Task: estimate the MACE-MPA-0+D3(BJ) (machine-learned potential) result for HfPtS2Se2 (space group No. 156) (+2% [1-100] uniaxial strain, lateral dimensions fixed).
Answer: energy relative to the unstrained cell 3.286 meV/atom and uniaxial stress, positive in tension 2.429 GPa

Task: estimate the revPBE+U result for Hg2CrO4 (space group No. 139).
Answer: magnetic moment 0.22 μB per atom

Q: What does GFN1-xTB (tight binding) give for WSSe (space group R3m) (-0.75% biaxial strain in the (0001) plane)?
A: The lowest optical phonon at the zone centre (negative if imaginary) is 215.5 cm⁻¹.

Task: estimate the r²SCAN result for TiFeO3 (space group No. 161) (P = 5 GPa) (remark: doubtful).
Answer: density of states within about 0.2 eV of the Fermi level 0.133 states/eV per atom and spin polarisation near the Fermi level -100 %

Q: What does LAK give for an ultrathin sheet of SrBi2O4?
A: The ionization energy is 4.91 eV.

Q: What does HSE06@PBE give for high quartz (silica) ((10-10) plane strained biaxially by +2%, remaining dimensions unchanged)?
A: The computed smallest direct gap is 7.519 eV.
In experiments on unstrained SiO2 (P42/mnm), the optical gap is 8.75 eV (single crystal, 290 K, optical absorption threshold).

Task: estimate the GGA-PBE result for Ba2CaTi3O9 (space group Amm2) (-1.5% biaxial strain in the (001) plane).
Answer: lattice constant a 3.879 Å, lattice constant b 5.616 Å, lattice constant c 17.45 Å, density 5.261 g/cm³, mean distance to the nearest neighbour 2.031 Å and shortest distance from O to its first shell of neighbours 1.830 Å

Q: What does rigid-ion Morse (force field) give for MgZn6O7 (space group No. 12) (under uniaxial strain of -1.2% in the [010] direction)?
A: The energy relative to the unstrained cell is 1.211 meV/atom and the uniaxial stress, positive in tension is -3.560 GPa.

Q: What does GGA-PBEsol give for Bi3AlO6 (space group Imm2)?
A: The density is 8.673 g/cm³, the mean distance to the nearest neighbour is 2.065 Å, the lattice constant a is 3.329 Å, the lattice constant b is 11.85 Å, the lattice constant c is 7.281 Å and the mean distance from the Bi site to its first shell of neighbours is 2.371 Å.

Q: What does PET-OMat-S (machine-learned potential) give for ordered Sn0.625Si0.375 (space group No. 8)?
A: The volume is 30.1 Å³ per atom.

Task: estimate the PET-OMAD-S+D3(BJ) (machine-learned potential) result for 3R-MoSSe (space group R3m).
Answer: volume 17.3 Å³ per atom

Task: estimate the MACE-MPA-0 (machine-learned potential) result for CoAgCu2 (space group No. 191).
Answer: formation energy 0.54 eV per atom

Task: estimate the GGA-PBE result for TaWMoP3 (space group Cm) (-3% biaxial strain in the (100) plane, other dimensions held).
Answer: density of states within about 0.2 eV of the Fermi level 0.459 states/eV per atom, energy relative to the unstrained cell 46.54 meV/atom and mean in-plane stress, positive in tension -17.63 GPa

Task: estimate the GGA-PBEsol result for Mg3Cu2O4Cl2 (space group No. 139) (P = 6 GPa).
Answer: density of states within about 0.4 eV of the Fermi level 0.146 states/eV per atom

Task: estimate the PET-OMat-S (machine-learned potential) result for ZrTi3O8 (space group Immm) (+1% biaxial strain in the (001) plane).
Answer: volume 11.5 Å³ per atom

Task: estimate the GGA-PBE result for CaNi4O8 (space group R-3m) (-3.6% biaxial strain in the (0001) plane).
Answer: largest spin moment on one atom 1.122 μB, energy relative to the unstrained cell 29.97 meV/atom and mean in-plane stress, positive in tension -10.81 GPa